{"formula": "Li2NbBiO6", "sg": "R-3", "case": "(11-20) surface, 10.4 Å film", "xc": "DFT (PBEsol)", "calculated smallest direct gap [eV]": 0.965}
{"formula": "(0001) corundum-type indium(III) oxide surface", "case": "t_film = 7.3 Å", "xc": "DFT (PBE)", "calculated smallest direct gap [eV]": 1.689, "experiment": "bulk In2O3 (cubic bixbyite, Ia-3): band gap = 2.9 eV"}
{"formula": "tetragonal zirconium oxysulfide", "sg": "P4/nmm", "xc": "DFT (r2SCAN)", "calculated smallest direct gap [eV]": 1.189}
{"formula": "ordered GaSe₀.₅S₀.₅", "sg": "P6₃mc", "case": "2D sheet, N = 2 layers", "xc": "HSE06@PBE", "calculated smallest direct gap [eV]": 2.668}